DFT results

r²SCAN run on omeiite (OsAs2) [Pnnm], Sb substituting for As, 1 in 16 finished: a = 5.459 Å, lattice parameter b = 6.244 Å, c-axis lattice parameter = 3.052 Å, average of the 4 shortest interatomic distances from the doping site = 2.586 Å, volume change per atom = 1.660 %
PBEsol run on Ge1 Si1 Sn1 [Imm2, No. 44] finished: a = 4.110 Å, lattice parameter b = 12.49 Å, c-axis lattice parameter = 5.887 Å, D_calc = 4.824 g cm⁻³, nearest-neighbor distance averaged over all atoms = 2.474 Å, shortest distance between non-H atoms = 2.404 Å
r²SCAN run on ordered Cs2Sn0.5Ge0.5Cl6 [R-3m, No. 166] finished: a = 7.366 Å, c-axis lattice parameter = 36.03 Å, D_calc = 3.378 g cm⁻³, nearest-neighbor distance averaged over all atoms = 2.671 Å, average nearest-neighbor distance for chlorine atoms = 2.386 Å
PBEsol run on ilmenite-type ZnSnO3 [R-3] finished: a = 5.311 Å, c-axis lattice parameter = 14.03 Å, D_calc = 6.745 g cm⁻³, nearest-neighbor distance averaged over all atoms = 2.030 Å, shortest interatomic distance = 2.026 Å [expt.: a = 5.284, c = 14.091 Å (powder, X-ray diffraction)]
PBEsol run on K [Im-3m, No. 229] (remark: doubtful) finished: a = 5.212 Å, nearest-neighbor distance averaged over all atoms = 4.513 Å, average bond length from K to its 8 closest atoms = 4.513 Å [expt.: a = 5.33 Å (bcc)]
PBEsol run on zinc-blende GaN [F-43m] finished: a = 4.496 Å, D_calc = 6.117 g cm⁻³, nearest-neighbor distance averaged over all atoms = 1.947 Å, shortest interatomic distance = 1.947 Å [expt.: a = 4.52 Å (β), density = 6.095 g/cm³ (zincblende)]
r²SCAN run on Ge2 N4 Si1 [I-42d, No. 122], In at the Si position (InSi), 1-in-4 replacement finished: a = 6.780 Å, c-axis lattice parameter = 6.822 Å, average of the 4 shortest interatomic distances from the doping site = 2.074 Å, volume change per atom = 4.835 %
PBEsol run on calcium hydride (CaH2) [P42/mnm, No. 136] finished: a = 4.999 Å, c-axis lattice parameter = 3.652 Å, D_calc = 1.532 g cm⁻³, nearest-neighbor distance averaged over all atoms = 2.218 Å, average bond length from Ca to its 6 closest atoms = 2.240 Å [expt.: CaH2 (orthorhombic, Pnma): density = 1.902 g/cm³]
PBE run on ordered Ge0.375Si0.625 [R3m, No. 160] finished: a = 3.936 Å, c-axis lattice parameter = 38.52 Å
PBEsol run on As1 Ga1 In1 N1 [P3m1, No. 156] finished: a = 3.752 Å, c-axis lattice parameter = 6.185 Å
r²SCAN run on intermetallic Y5Ir3 [P4/ncc, No. 130] finished: a = 10.88 Å, c-axis lattice parameter = 6.393 Å
PBE run on indium gallium aluminum arsenide (InGa2Al3As6) [P1, No. 1] finished: a = 4.113 Å, lattice parameter b = 7.127 Å, c-axis lattice parameter = 10.88 Å